DFT results

N₂SiZn in R3̄m
functional: GGA-PBEsol
cell length a: 2.821 Å
unit cell dimension c: 14.90 Å
theoretical density: 5.893 g cm⁻³
average distance from each atom to its closest neighbor: 1.986 Å
shortest Si–neighbor distance in the first coordination shell: 1.916 Å
longest center-to-vertex distance in the Si coordination polyhedron: 1.916 Å

FeGeOsRh in F4̄3m
functional: HSE
formation energy from the elements: -0.33 eV/atom

antiperovskite OSnSr₃
functional: LAK
formation energy from the elements: -1.63 eV/atom

AsBi₂Sb₅Ti₄ in Amm2
functional: PET-MAD-S 1.6 (machine-learned potential)
G_Hill: 36.51 GPa
Young's modulus E in the Hill approximation: 95.49 GPa
ω_max(Γ) of the simulation cell: 251.2 cm-1
ΔH_mix relative to Ti₂BiSb₃ (Fmm2) and Ti₂BiAs₃ (Fmm2): 13.58 meV/atom
ν_H: 0.308
speed of sound (longitudinal, polycrystalline): 4.020 km s⁻¹

antiperovskite InNSc₃ in Pm3̄m
functional: MACE-MPA-0 (machine-learned potential)
volume: 17.9 Å³ per atom
measured: volume 17.60 Å³/atom (diffraction)

AlGa₃N₂P₂ in P3m1
functional: GGA-PBEsol
formation energy from the elements: -0.37 eV/atom

Al₃As₄Ga₅Sb₄ in Amm2, under uniaxial strain of +3% in the [100] direction, other dimensions fixed
functional: HSE
calculated VBM–CBM gap: 0.70 eV

Cl₆CsPbTl in P312, ε_biax = +2% in the (112̄0) plane
functional: r²SCAN
strain-induced change in total energy: 0.824 meV/atom
average in-plane stress (σ_xx + σ_yy)/2 (tensile > 0): 0.184 GPa

NbCd2 in P6/mmm
functional: MS-PBEl
electronic density of states near the Fermi level (within about 0.2 eV): 0.962 states/eV per atom
mean carrier speed at the Fermi energy: 2.333 10⁵ m/s

CGe₃ in R3̄m, biaxially strained by +2.4% in the (0001) plane, cell otherwise fixed
functional: r²SCAN
average distance from each atom to its closest neighbor: 2.149 Å
shortest C–neighbor distance in the first coordination shell: 2.000 Å
longest center-to-vertex distance in the C coordination polyhedron: 2.233 Å

Ga₃InN₄ in P4̄3m
functional: HSEsol
remark: doubtful: it includes the strain energy of another functional's geometry
ΔH_mix relative to GaN (F4̄3m) and InN (F4̄3m): 44.36 meV/atom

AlCu in Cmcm, same cell size and shape as SnCu
functional: r²SCAN
average distance from each atom to its closest neighbor: 2.619 Å
average distance from the Al site to its 7 nearest neighbors: 2.787 Å